P (phosphorus) [Cmce, orthorhombic], substitutional As, 1 of 24 replaced | r2SCAN+rVV10 (remark: doubtful: it includes the strain energy of another functional's geometry) | substitution energy: 0.13 eV
monoclinic indium monoselenide | PBE+D3(BJ) | mean atomic volume: 25.8 Å^3/atom
TaCrC2 [P-6m2], (11-20) surface, 3.6 Å film | PBE (remark: doubtful) | mean nearest-neighbour (NN) spacing: 1.965 Å | film thickness measured between the outermost atomic centers: 2.118 Å | minimum distance between any two atoms: 1.914 Å
B31 nickel monosilicide (1 0 0) surface, 5.1 Å thick film | PBEsol | surface energy: 2.40 J m⁻²
ordered Sn₀.₂Si₀.₃Ge₀.₅ [Imm2, orthorhombic] | LDA | mean atomic volume: 23.0 Å^3/atom
zinc-blende ZnS (1 1 0) surface, 7.6 Å thick film | PET-MAD-S 1.6 (machine-learned potential) | surface energy: 0.54 J m⁻²
ZrGeTe4 [Cmc21], (110) surface, 11.5 Å film | r²SCAN | VBM depth below vacuum: 4.89 eV
paraguanajuatite (bismuth selenide), two-dimensional crystal, 2 monolayers | HSE06@PBE | computed direct gap Eg,dir: 0.865 eV; vs lab value: Bi2Se3 (tetradymite-type layered, R-3m): optical gap = 0.52 eV (few layers, film, 6 layers, optical absorption)
Pb₃Se₂Te (0 1 0) surface [C2/m, monoclinic], 13.4 Å thick film | r²SCAN | VBM depth below vacuum: 4.91 eV
ordered GeSe₀.₅S₁.₅ [C2, monoclinic] | PET-OMat-S (machine-learned potential) | bulk modulus B0: 18 GPa
wurtzite GaP [P63mc], (11-20) surface, 7.7 Å film | HSE06@PBE | computed E_gap: 2.43 eV; vs lab value: GaP (P63mc): band gap = 2.19 eV (nanostructure, film, 10 K, photoluminescence excitation)
SrPt₂ [Fd3̄m, cubic], La on the Sr site, 1 of 8 replaced | PBE | a-axis lattice constant: 7.878 Å | mean dopant-site bond length (CN = 16): 3.291 Å | per-atom volume change ΔV/V0: -0.043 %